DFT results

| Crystal | Space group | Functional | Estimated energy of Ce³⁺'s 5d-4f emission [eV] |
|---|---|---|---|
| Sr3B2O6 | R-3c | an estimate of Ce³⁺'s light (r²SCAN+U ΔSCF and a learned potential's force constants, scaled to measurement) | 3.09 |